Simulation summary

Calculations on scheelite-type YbAsO4 with the Hubbard-I limit (on PBEsol, with multiplets scaled to measurement) yield a charge-transfer energy from the filled bands to the 4f shell of 4.0 eV and a valence of the lanthanide in the Hubbard-I limit of 3. Calculations on LaEuO2I2 (Pmma) with the Hubbard-I limit (on PBEsol, with multiplets scaled to measurement) yield a charge-transfer energy from the filled bands to the 4f shell of 2.3 eV and a valence of the lanthanide in the Hubbard-I limit of 3. With the Hubbard-I limit (on PBEsol, with multiplets scaled to measurement), we obtain for Yb2O2S (P-3m1) a charge-transfer energy from the filled bands to the 4f shell of 3.6 eV and a valence of the lanthanide in the Hubbard-I limit of 3. With the Hubbard-I limit (on PBEsol, with multiplets scaled to measurement), we obtain for YbOCl (P213) a charge-transfer energy from the filled bands to the 4f shell of 3.8 eV and a valence of the lanthanide in the Hubbard-I limit of 3. With the Hubbard-I limit (on PBEsol, with multiplets scaled to measurement), we obtain for Ba2EuBiO6 (barium europium bismuth oxide) (R-3) a charge-transfer energy from the filled bands to the 4f shell of 3.4 eV and a valence of the lanthanide in the Hubbard-I limit of 3. Calculations on EuOI (P4/nmm) with the Hubbard-I limit (on PBEsol, with multiplets scaled to measurement) yield a charge-transfer energy from the filled bands to the 4f shell of 2.6 eV and a valence of the lanthanide in the Hubbard-I limit of 3. With the Hubbard-I limit (on PBEsol, with multiplets scaled to measurement), we obtain for EuBeSbO5 (C2/c) a charge-transfer energy from the filled bands to the 4f shell of 3.24 eV and a valence of the lanthanide in the Hubbard-I limit of 3. Calculations on YbCO (C2/m) with the Hubbard-I limit (on PBEsol, with multiplets scaled to measurement) yield a charge-transfer energy from the filled bands to the 4f shell of 3.9 eV and a valence of the lanthanide in the Hubbard-I limit of 3.